Simulation summary

Calculations on Al2O3 in R3m with r2SCAN meta-GGA yield a volume of 9.0 Å³/atom. As measured, Al2O3 (R-3c) has a volume of 8.50 Å³/atom (diffraction).
With revPBE, we obtain for GeTiO4 in Cmmm a volume of 10.6 Å³/atom.
Calculations on TlAl2CAs in P4mm (+1% biaxial strain in the (001) plane) with DFT (PBEsol) yield a volume of 20.4 Å³/atom.
With DFT (PBEsol), we obtain for Ta2MoOs in Fm-3m a volume of 16.0 Å³/atom.